DFT results

With PBE+D4, we obtain for hcp cadmium metal (P6_3/mmc) (at p = 2 GPa) a volume of 21 Å³/atom. Measurements on Cd (P63/mmc) at ambient pressure find a volume of 21.59 Å³/atom (diffraction).

Calculations on epsilon-tantalum mononitride (P-62m) (at p = 3 GPa) with DFT (r2SCAN) yield a volume of 11 Å³/atom. Experiment gives TaN (P-62m) at ambient pressure a volume of 11.34 Å³/atom (diffraction).